First-principles data

crystal & space group & system & theory & V/N [Å³ per atom] & observed \\
\hline
RuFe3Sn4 & R3 & - & DFT-LDA & 15.5 & - \\
Y₃TiO₆ & P6̄2m, #189 & biaxial ε_∥ = -1%, (0001) plane & r2SCAN meta-GGA & 16.9 & - \\
AgCrTiS₄ & P2/m, #10 & - & PET-OMat-S (machine-learned potential) & 19.2 & - \\
Pb4SSe2Te & R3m & -0.5% biaxial strain in the (0001) plane & GFN1-xTB (tight binding) & 26.2 & - \\
CdZnSe2 & P3m1 & - & PET-OMat-S (machine-learned potential) & 26.7 & - \\
MgTiO₃ & R3m, #160 & - & DFT (PBEsol) & 11.6 & MgTiO3 (R-3): volume 10.25 Å³/atom (diffraction) \\
GaScN2 & R3m & - & PET-OMat-S (machine-learned potential) & 13.3 & - \\
ordered SnS₁.₅Se₀.₅ & Imm2, #44 & - & r2SCAN meta-GGA & 24.5 & - \\
gray tin (Sn) & - & biaxial ε_∥ = +1%, (001) plane & LAK & 38.5 & unstrained Sn (Fd-3m): volume 34.19 Å³/atom (diffraction) \\
VSSe & P3m1, #156 & - & PBE+D3(BJ) & 17.4 & - \\
FeB-type TiSi & Pnma & +0.8% uniaxial strain along [010] & DFT (PBEsol) & 14.6 & - \\
B1 InN & - & - & rSCAN & 12.5 & InN (P63mc): volume 15.39 Å³/atom (diffraction) \\
Al3PNSb & P3m1 & - & PET-OMat-S (machine-learned potential) & 19.4 & - \\
Cs2Pt3S2Se2 & Fmm2 & - & DFT (PBEsol) & 27.5 & - \\
ordered WSSe₀.₇₅Te₀.₂₅ & Pm, #6 & - & rev-vdW-DF2 & 20.0 & - \\
B2 MgAg & Pm3̄m, #221 & biaxial ε_∥ = -1.5%, (111) plane & EAM (force field) & 19.3 & unstrained MgAg (Pm-3m): volume 17.64 Å³/atom (diffraction) \\
rock-salt HfC & - & - & DFT (PBE) & 12.6 & - \\
ScGa₃O₆ & Cm, #8 & biaxial ε_∥ = +2%, (001) plane & r2SCAN meta-GGA & 10.9 & - \\
ordered W₀.₂₅Mo₀.₇₅S₂ & Pmm2, #25 & biaxial ε_∥ = +0.8%, (001) plane & PBE+D3(BJ) & 17.5 & - \\
ordered Hg₀.₂₅Mg₀.₇₅S₀.₇₅Se₀.₂₅ & P3m1, #156 & - & AM05 & 24.4 & - \\
simple cubic As & - & - & MACE-MPA-0 (machine-learned potential) & 20.2 & As (R-3m): volume 21.30 Å³/atom (4 K, diffraction) \\
AuInSe₂ & P3m1, #156 & - & DFT (PBE) & 29.5 & - \\
ordered Al₀.₅Ga₀.₅P & P3m1, #156 & - & DFT (PBE) & 20.8 & - \\
6H-SiC & P63mc & +0.5% uniaxial strain along [11-20] & WC & 10.5 & unstrained SiC (6-layer polytype, P63mc): volume 10.36 Å³/atom (diffraction) \\
Pd₂MnO₄ & I4₁/amd, #141 & - & PBE+U & 12.5 & - \\
trigonal Te & - & [11̄00] axis strained uniaxially by +3% & PBE+D3(BJ) & 32.5 & unstrained Te (P3221): volume 33.77 Å³/atom (diffraction) \\
ordered Mg₀.₅Zn₀.₅Te₀.₂₅Se₀.₇₅ & Fmm2, #42 & biaxial ε_∥ = -1.5%, (001) plane & DFT (PBE) & 26.5 & - \\
sylvanite AuAgTe₄ & - & biaxial ε_∥ = -3%, (100) plane & PET-MAD-S 1.6 (machine-learned potential) & 28.2 & unstrained AuAgTe4 (P2/c): volume 27.81 Å³/atom (diffraction) \\
purple plague (AuAl₂) & - & - & PET-OMat-S (machine-learned potential) & 18.5 & volume 18.00 Å³/atom (diffraction) \\
Zr₃BC₂ & I4/mmm, #139 & P = 16 GPa & DFT (PBE) & 12.6 & - \\
InBN₂ & Pmn2₁, #31 & - & MACE-MPA-0+D3(BJ) (machine-learned potential) & 9.5 & - \\
ordered CaZr₀.₅Ti₀.₅O₃ & I4/m, #87 & - & DFT (PBE) & 12.5 & - \\